Computed values

Q: What does vdW-DF2 give for TiRuNiPt (No. 47)?
A: The calculated bandgap is 0.0 eV.

Q: What does HISS give for a 2D sheet of In8Te2Se3S3 (No. 8) (2 monolayers)?
A: The calculated bandgap is 2.0 eV.

Q: What does r2SCAN meta-GGA give for CuIn5 (No. 140)?
A: The calculated bandgap is 0.0 eV.

Task: estimate the DFT-LDA result for a 2D sheet of MnCoTe2 (No. 115) (3 monolayers).
Answer: calculated bandgap 0.0 eV

Task: estimate the HISS result for a (100)-oriented slab of ZrNb2C2 (thickness: approx. 10 Å, indexing: ordered cell).
Answer: calculated bandgap 0.0 eV

Q: What does HSE06 hybrid DFT give for Sr4Se3 (No. 12)?
A: The calculated bandgap is 0.0 eV.

Task: estimate the HSE03 result for the (110) surface plane of MgCd4O5 (No. 139) (t_film = 9.3 Å).
Answer: calculated bandgap 1.1 eV

Q: What does r2SCAN meta-GGA give for the (0001) surface plane of Co3Ga2Al2 (No. 166) (t_film = 12.8 Å)?
A: The calculated bandgap is 0.0 eV.

Task: estimate the HSE12s result for CaPt2GaSi (No. 129).
Answer: calculated bandgap 0.0 eV

Task: estimate the r2SCAN meta-GGA result for the (010) surface plane of SrSnS2 (No. 8) (t_film = 8.8 Å).
Answer: calculated bandgap 1.1 eV

Task: estimate the r2SCAN+rVV10 result for La2NiAgZn (P21/m).
Answer: calculated bandgap 0.0 eV

Task: estimate the PBEsol+DMFT result for the (001) surface plane of NbNi2 (No. 139) (t_film = 7.8 Å).
Answer: calculated bandgap 0.0 eV

Q: What does mBEEF give for a (110)-oriented slab of Sc5GeS4 (film thickness ~12 Å, {210}-oriented with respect to the parent cubic axes, Lu in place of the outermost Sc)?
A: The calculated bandgap is 0.0 eV.

Experimentally, Ba0.5Sr0.5Nb2O6 (alloy, P4bm) has a band gap of 3.4 eV (indirect, with tail to 2.6 eV, photoelectrolysis quantum efficiency).
Q: What does TM give for SBN50 (No. 10)?
A: The calculated bandgap is 2.8 eV.

Task: estimate the HSE06 hybrid DFT result for CaScTiPt2 (No. 119).
Answer: calculated bandgap 0.0 eV

Task: estimate the r2SCAN meta-GGA result for the (110) surface plane of Ca3Pd2Ag (No. 123) (t_film = 7.5 Å).
Answer: calculated bandgap 0.0 eV

Task: estimate the SG4 result for Sn4SbP2 (No. 166).
Answer: calculated bandgap 0.0 eV

Q: What does TASK give for the (100) surface plane of YAgSe2 (No. 113) (t_film = 13.2 Å)?
A: The calculated bandgap is 2.3 eV.

Q: What does HSE06 hybrid DFT give for the (11-20) surface plane of LaPdAuAg (No. 160) (t_film = 4.6 Å)?
A: The calculated bandgap is 0.0 eV.

Task: estimate the vdW-DF2 result for Sc4Rh5In (P4/mmm).
Answer: calculated bandgap 0.0 eV

Task: estimate the v2-sregTM result for a (110)-oriented slab of ScPt2In (~7 Å thick, outermost In replaced by Cd).
Answer: calculated bandgap 0.0 eV

Q: What does HSE06 hybrid DFT give for the (110) surface plane of MgIr4 (No. 87) (t_film = 4.3 Å)?
A: The calculated bandgap is 0.0 eV.

Task: estimate the GGA-PBEsol result for the (11-20) surface plane of BaLa2Co (No. 166) (t_film = 6.0 Å).
Answer: calculated bandgap 0.0 eV

Q: What does HSE06 hybrid DFT give for Pb2Ti3O8 (C2/m)?
A: The calculated bandgap is 3.1 eV.

Task: estimate the HSE12s result for the (001) surface of FeAuZn (P4/nmm) (9.5 Å film).
Answer: calculated bandgap 0.0 eV

Task: estimate the r2SCAN+SOC result for Nb2WSi2 (No. 127).
Answer: calculated bandgap 0.0 eV

Q: What does HSE06 hybrid DFT give for a (11-20)-oriented slab of WTi2VC4 (~8 Å thick, outermost Ti replaced by Ta)?
A: The calculated bandgap is 0.0 eV.

Q: What does HSE06 hybrid DFT give for Sr2Ag2ZrSe4S (Cm)?
A: The calculated bandgap is 1.0 eV.

Q: What does BEEF-vdW give for Sc3PtNi2 (P4/mmm)?
A: The calculated bandgap is 0.0 eV.

Q: What does GGA-PBEsol give for Zr6SiSb2 (No. 189)?
A: The calculated bandgap is 0.0 eV.

Task: estimate the HSE06 hybrid DFT result for the (11-20) surface plane of Cs2SiH6 (No. 164) (t_film = 8.6 Å).
Answer: calculated bandgap 2.6 eV

Experiment gives YTaN2O (alloy, Pnma) a band gap of 2.1 eV (diffuse reflectance).
Task: estimate the HSE06 hybrid DFT result for YTaN2O (No. 46).
Answer: calculated bandgap 1.7 eV